r²SCAN+rVV10 gives VO(AsO4)·3H2O (space group P-4) an atomic volume of 10.8 A^3/atom.

r²SCAN+rVV10 gives Cl2Ga2HgS9Zn6 (space group Imm2) an atomic volume of 21.3 A^3/atom.

r²SCAN+rVV10 gives B6NpO12 (space group P1) an atomic volume of 11.1 A^3/atom.

DFT-r2SCAN predicts that BPt2 (space group P63/mmc) has an atomic volume of 12.8 A^3/atom.

DFT-r2SCAN gives N16ScZr11 (space group Pm) an atomic volume of 12.4 A^3/atom.

r²SCAN+rVV10 predicts that AgCu2NbTe4 (space group P-42m) has an atomic volume of 27.6 A^3/atom.

DFT-r2SCAN gives GeO6Sr2Ti (space group P4/mmm) an atomic volume of 11.5 A^3/atom.

HSE06+D3 gives K2O (space group R-3m) an atomic volume of 25.8 A^3/atom. Measurements on K2O (Fm-3m) find a volume of 22.22 Å³/atom (diffraction).

DFT-r2SCAN predicts that C5N4Ta4Zr5 (space group R-3m) has an atomic volume of 11.7 A^3/atom.

DFT-r2SCAN predicts that TiNi (nitinol) (space group Pnma) has an atomic volume of 13.4 A^3/atom. As measured, TiNi (P21/m) has a volume of 13.73 Å³/atom (diffraction).

DFT-r2SCAN predicts that CLaN4Sc3Ta (space group C2/m) has an atomic volume of 12.9 A^3/atom.

DFT-r2SCAN gives PdSn2 (space group Pa-3) an atomic volume of 23.4 A^3/atom. In experiments on PdSn2 (I41/acd), the volume is 21.37 Å³/atom (diffraction).